Calculated properties

Formula  Symmetry  System  Theory  Remark  Result  measured
tetragonal Ga6As5Sb  #115  lattice parameters set to Al6As5Sb values  HSE06  -  calculated direct gap Eg,dir 0.956 eV  -
orthorhombic TiSn3O8  #21  -  PBEsol  -  B0 164 GPa  -
orthorhombic Sn3SeS  #63  -  PBEsol  without LO-TO splitting  highest-frequency Γ mode without LO–TO splitting 200 1/cm  -
triclinic C5H3ClN2O2  #1  -  r²SCAN+D3(BJ)  doubtful  cell parameter a 3.710 Å  a = 3.76, b = 5.864, c = 7.019 Å (single crystal, 100 K, single-crystal X-ray diffraction, on the paper's own axes)